cubic Rb2YCuCl6 [Fm-3m, cubic]
functional: DFT (PBEsol)
average volume per atom: 26.3 Å³/atom

monoclinic LiAlW2O8 [P2, monoclinic], biaxially strained by -2.25% in the (100) plane
functional: DFT (PBE)
average volume per atom: 10.3 Å³/atom

tetragonal Ti2GeO2 [I-4m2, tetragonal]
functional: SevenNet-0+D3(BJ) (machine-learned potential)
remark: doubtful: it relaxed to a cell whose proportions differ from the given one's by over 8%
average volume per atom: 15.8 Å³/atom

orthorhombic HfTi2VO8 [Pmmm, orthorhombic]
functional: DFT (PBE)
average volume per atom: 11.1 Å³/atom

TaAs2 [C2/m], +1.6% biaxial strain in the (010) plane
functional: PW91
average volume per atom: 18.8 Å³/atom

tetragonal Fe2Co3Ni3 [P4mm, tetragonal], uniaxially strained by -2.25% along [110]
functional: DFT (PBEsol)
average volume per atom: 10.5 Å³/atom

rhombohedral MgGePBi [R3m, rhombohedral], uniaxially strained by +0.8% along [1-100]
functional: DFT (PBE)
average volume per atom: 26.5 Å³/atom

HfZrNb2O8 [P-4m2]
functional: DFT (PBE)
average volume per atom: 11.1 Å³/atom

LaScO3 [P3m1]
functional: DFT (r2SCAN)
average volume per atom: 13.8 Å³/atom
measured: LaScO3 (Pnma): volume = 13.31 Å³/atom (diffraction)

tetragonal BaMnSb2 [I4/mmm, tetragonal], uniaxially strained by -1.5% along [110]
functional: DFT (r2SCAN)
average volume per atom: 30.8 Å³/atom
measured: unstrained BaMnSb2 (I4/mmm): volume = 31.22 Å³/atom (diffraction)

monoclinic Sr2HfRuO6 [C2/m, monoclinic], biaxially strained by -1% in the (100) plane
functional: MACE-MPA-0 (machine-learned potential)
average volume per atom: 13.1 Å³/atom

Bi-IV, biaxially strained by -1.6% in the (001) plane
functional: DFT (PBEsol)
average volume per atom: 30.4 Å³/atom
measured: unstrained Bi (R-3m): volume = 35.38 Å³/atom (diffraction)